Computed values

1. rhombohedral GaBiO3 (space group R3c, rhombohedral), (11-20) facet, t_film = 11.0 Å: r²SCAN+rVV10 ionization potential 6.7 eV
2. tetragonal PbF4 (space group I4/mmm, tetragonal), sheet, N = 3 layers: HSE06@PBE ionization potential 12.1 eV
3. orthorhombic Ga2InP3 (space group Imm2, orthorhombic), (010) facet, t_film = 11.8 Å: PBEsol ionization potential 5.3 eV
4. Mo3Se2STe3, sheet: WC (remark: doubtful) ionization potential 5.3 eV
5. antifluorite Li2Se, (110) facet, t_film = 17.0 Å: MS2 ionization potential 5.4 eV
6. BiSbSeTe2, sheet: PBE (remark: doubtful) ionization potential 5.1 eV
7. wurtzite CdS (space group P63mc), (11-20) surface, 10.5 Å film: HSE06@PBE ionization potential 6.7 eV [measured: CdS (P63mc): ionisation energy 7.26 eV (photoemission)]
8. cubic BAs (space group F-43m, cubic), (110) facet, t_film = 16.9 Å: PBE+D3(BJ) ionization potential 5.0 eV
9. AlCl3 (space group C2/m), sheet, 3 layers: optB88-vdW ionization potential 8.0 eV
10. Pb5S4Te (space group C2/m), (110) surface, 8.2 Å film: LDA ionization potential 4.9 eV
11. trigonal ordered Cd0.5Zn0.5Se (space group P3m1, trigonal), (11-20) facet, t_film = 4.2 Å: PBE0@PBE ionization potential 7.1 eV
12. Al2InGaSe4, sheet: PBE (remark: doubtful) ionization potential 5.9 eV
13. rhombohedral ordered PbS0.4Se0.4Te0.2 (space group R-3m, rhombohedral), (11-20) facet, t_film = 8.6 Å: LAK ionization potential 4.8 eV
14. In6Te2SSe3, sheet: HSE06@PBE (remark: doubtful) ionization potential 6.1 eV
15. trigonal ordered Cd0.5Zn0.5O (space group P3m1, trigonal), (11-20) facet, t_film = 5.1 Å: LDA ionization potential 6.0 eV
16. rhombohedral Sb2SeTe2 (space group R3m, rhombohedral), sheet, layer number N = 1: r²SCAN+D3(BJ) (remark: doubtful) ionization potential 5.0 eV